{"compound": "Pd-Zn-In compound Pd2ZnIn", "space_group": "Fm-3m", "system": "(110)-oriented surface, slab thickness = 4.4 Å", "method": "GGA-PBEsol", "surface energy σ [J m⁻²]": 1.14}
{"compound": "ilmenite-type magnesium metagermanate", "space_group": "R-3", "system": "sodium on the magnesium site, sublattice concentration 1/8", "measured": "undoped MgGeO3 (Pbca): optical gap = 5.68 eV (polycrystal, 295 K, diffuse reflectance)", "method": "B3LYP", "computed max. energy gap near EF [eV]": 4.960, "computed HOMO-LUMO energy gap ΔEHL [eV]": 0.000, "net spin magnetization integrated over the cell [μ_B]": 1, "maximum local spin moment [μ_B]": 0.166}
{"compound": "MnCu3Al6", "space_group": "P3m1", "system": "(11-20) surface, 4.1 Å film", "method": "GGA-PBEsol", "remark": "doubtful", "D(E) averaged from about 0.2 eV below to about 0.2 eV above EF [states/eV per atom]": 0.516}
{"compound": "Ga2B2P3Sb", "space_group": "P1", "system": "Te substituting for P (site 2 of 6), 1 in 12", "method": "r²SCAN+D3(BJ)-ATM", "remark": "doubtful: it includes the strain energy of another functional's geometry", "substitution energy [eV]": 2.03}
{"compound": "magnesium platinum antimonide Mg2Pt5Sb", "space_group": "Pbam", "method": "LDA", "D(E) averaged from about 0.4 eV below to about 0.4 eV above EF [states/eV per atom]": 0.367}
{"compound": "Ni3In", "space_group": "P63/mmc", "system": "As substituting for Ni, 1 in 18", "method": "r²SCAN", "a-axis length [Å]": 5.362, "c-axis lattice parameter [Å]": 4.159, "volume change per atom [%]": 2.445}
{"compound": "ordered Ga0.75Al0.25P", "space_group": "P3m1", "system": "neutral gallium-site vacancy (site 6 of 6), 48-atom supercell", "method": "LDA", "remark": "doubtful", "net spin magnetization integrated over the cell [μ_B]": 0.286, "maximum local spin moment [μ_B]": 0.067}
{"compound": "Ga3Al2PAs4", "space_group": "Cm", "method": "LDA", "mh* (harmonic average over directions) [m_e]": 0.163}
{"compound": "SrLa2", "system": "(110) film, about 8 Å thick, with Eu for the outermost Sr", "method": "LDA+U+SOC", "work function φ [eV]": 2.94}
{"compound": "Sc-Cu-In compound ScCuIn", "space_group": "P63/mmc", "method": "BEEF-vdW", "D(E) averaged from about 0.2 eV below to about 0.2 eV above EF [states/eV per atom]": 0.794}
{"compound": "Ba-Ca-Ir-Ga compound BaCaIrGa", "space_group": "R3m", "method": "GGA-PBEsol", "E_f [eV/atom]": -0.41}
{"compound": "HfAu6In", "space_group": "C2/m", "system": "neutral Au-on-In antisite, 32-atom cell", "method": "WC", "D(E) averaged from about 0.4 eV below to about 0.4 eV above EF [states/eV per atom]": 0.304}
{"compound": "Cd6SO5", "space_group": "R3", "method": "HSE", "computed band gap [eV]": 1.23}
{"compound": "iridium gallium oxide IrGa2O6", "system": "(010) slab, approximately 10 Å thick, indexed in the unit cell of the ordered structure", "method": "GGA-PBEsol", "D(E) averaged from about 0.2 eV below to about 0.2 eV above EF [states/eV per atom]": 0.546}
{"compound": "Sc4SbBi3", "space_group": "P2/c", "method": "r²SCAN", "D(E) averaged from about 0.4 eV below to about 0.4 eV above EF [states/eV per atom]": 0.175}
{"compound": "BiSF", "space_group": "Pnma", "system": "sheet, 1 layer", "method": "HSE06+BSE", "binding energy of the first direct exciton [eV]": 1.383, "energy of the first bright exciton [eV]": 2.120}
{"compound": "RhNbO4", "space_group": "I41md", "method": "GGA-PBEsol", "computed band gap [eV]": 0.90}
{"compound": "Ta", "space_group": "Im-3m", "system": "(311) surface, 5.4 Å film", "measured": "Ta (bcc (A2), Im-3m): work function = 4.25 eV (thermionic emission)", "method": "GGA-PBEsol", "work function φ [eV]": 3.88}
{"compound": "strontium nickel tin antimonide Sr2Ni4SnSb3", "space_group": "P-4m2", "system": "neutral antimony-site vacancy (4-fold site), 30-atom supercell", "method": "GGA-PBEsol", "D(E) averaged from about 0.4 eV below to about 0.4 eV above EF [states/eV per atom]": 0.652}
{"compound": "niobium palladium silicide NbPdSi", "space_group": "Pnma", "system": "vanadium on the niobium site, 25% V doping", "method": "HSE", "D(E) averaged from about 0.4 eV below to about 0.4 eV above EF [states/eV per atom]": 0.424}
{"compound": "ruthenium bismuth arsenide RuBiAs", "space_group": "P21/c", "method": "SevenNet-0 (machine-learned potential)", "lowest ω_opt(Γ) (< 0 if imaginary) [cm-1]": 35.64}
{"compound": "Y2Ru3PtSi4", "space_group": "P-4m2", "system": "neutral Ru vacancy (site 1 of 3), 30-atom cell, from the pure elements", "method": "PET-MAD-S 1.6 (machine-learned potential)", "ΔEf [eV]": 2.49}
{"compound": "Y3ZnAl2", "space_group": "P-3m1", "method": "HSE", "remark": "doubtful: it includes the strain energy of another functional's geometry", "E_f [eV/atom]": -0.48}
{"compound": "Sr2MnCu3As4", "space_group": "P-4m2", "system": "Sb substituting for As (site 2 of 3), 1 in 16", "method": "r²SCAN", "remark": "not the ground state", "substitution energy [eV]": 0.57}